Within CAM-B3LYP, In2Al3P2Sb3 in R3m is found to have a calculated lowest direct bandgap of 2.913 eV.
Within optB88-vdW, BaMgBiF in P4/nmm (-1% biaxial strain in the (001) plane) is found to have a calculated lowest direct bandgap of 1.292 eV. In the lab, unstrained BaMgBiF (LaOAgS-type (1111) tetragonal, P4/nmm) shows a band gap of 0.9 eV (powder, diffuse reflectance).